Computed values

formula  space group  method  remark  result  measured
MoKCs₂BrF₅  I4mm  HSEsol  -  me* 0.47 m0  -
La2ScInN  P4/mmm  PBEsol  -  atomic volume 23.3 Å³ per atom  -
SrP3  C2/m  PBEsol  -  lowest zone-center optical phonon frequency (negative if imaginary) 70.38 cm^-1  -
SnPd₂Mg₂  Immm  BEEF-vdW  -  calculated electronic band gap 0.00 eV  -
PdSr₂  Fm3̄m  rev-vdW-DF2  -  atomic volume 33.9 Å³ per atom  -
Mg4ZnSe5  R-3m  MACE-MPA-0 (machine-learned potential)  -  isotropic shear modulus μ (Hill approximation) 36.59 GPa; Young's modulus (Voigt–Reuss–Hill average) 91.99 GPa; C11 114.6 GPa; C12 39.99 GPa; C13 35.02 GPa; C33 118.8 GPa  -
dhcp Pd  P6₃/mmc  vdW-DF-cx  -  atomic volume 14.6 Å³ per atom  Pd (Fm-3m): volume = 14.71 Å³/atom (diffraction)
CoRuZrSc  F4̄3m  MS-B86bl  doubtful: a missing or small moment may come from starting with too little spin, or none  density of states within about 0.2 eV of the Fermi energy 0.460 states/eV per atom; Fermi velocity averaged over the Fermi surface 3.280 10⁵ m/s  -